formula  space group  system  method  remark  result  lab value
GaAl₂BP₄  #8  -  HSE06@PBE  -  calculated lowest direct band-gap energy E_dir 1.439 eV  -
AuGaSTe  #160  1 GPa  PBE+D3(BJ)  -  mean atomic volume 25.0 Å3/atom  -
WMo2N3  Cmc21  +1.5% biaxial strain in the (001) plane  PET-OMAD-S (machine-learned potential)  -  strain energy per atom 7.960 meV per atom; half-trace of the in-plane stress tensor (compression negative) 8.511 GPa  -
HfTaC₂  #123  -  GGA-PBE  -  density of states within about 0.2 eV of the Fermi energy 0.272 states/eV per atom; mean Fermi velocity ⟨v_F⟩ 7.881 10⁵ m/s; G_VRH 210.6 GPa; Young's modulus (Voigt–Reuss–Hill average) 506.0 GPa; c11 547.8 GPa; c12 179.6 GPa  HfTaC2 (alloy, Fm-3m): Young's modulus 549 GPa (95.7% dense)
Pb₂CGe  #115  -  rev-vdW-DF2  doubtful: it includes the strain energy of another functional's geometry  enthalpy of formation 1.02 eV per atom  -
2H-SiGe  -  -  LDA  -  elastic Debye temperature θ_D 469.1 K  -
La₃Sb₃V₂O₁₄  #1  -  r²SCAN  -  net magnetization 0.00 μB/atom  -
Ge₂SbGaTe₅  #156  ε_biax = -2% in the (0001) plane  vdW-DF-C09  -  density of states within about 0.2 eV of the Fermi energy 0.312 states/eV per atom; strain energy per atom 5.560 meV per atom; half-trace of the in-plane stress tensor (compression negative) -1.581 GPa  -
TaNbSe₅  #8  -  MACE-MPA-0 (machine-learned potential)  doubtful: it relaxed to a cell whose proportions differ from the given one's by over 8%  lowest zone-center optical phonon frequency (negative if imaginary) 22.96 cm-1  -
GaB₄P₅  #8  biaxially strained by +2.4% in the (001) plane, cell otherwise fixed  GFN1-xTB (tight binding)  -  electron effective mass 0.08 m_e  -
Al3GaO6  Cm  +4.5% biaxial strain in the (010) plane, other dimensions held  GGA-PBE  -  strain energy per atom 49.66 meV per atom; half-trace of the in-plane stress tensor (compression negative) 15.93 GPa  -
SiMoN2F4  Amm2  -  GLLB-SC  doubtful  hole effective mass (harmonic mean over directions) 1.845 m_e  -
pyrochlore Lu₂Ti₂O₇  -  -  MS2  -  electron effective mass 0.93 m_e  -
MgZn3S4  P3m1  -1.5% biaxial strain in the (0001) plane  GGA-PBEsol  without LO-TO splitting  maximum zone-center phonon frequency (no LO-TO splitting) 399 cm-1  -
Ru₃Ir  #25  -  GGA-PBE  -  unit-cell edge length a 2.729 angstrom; unit cell dimension b 4.318 angstrom; lattice parameter c 4.734 angstrom; density 14.74 g/cc; average distance from each atom to its closest neighbor 2.671 angstrom  -
BeCdNCl  #156  5 GPa  LDA  -  calculated lowest direct band-gap energy E_dir 0.534 eV  -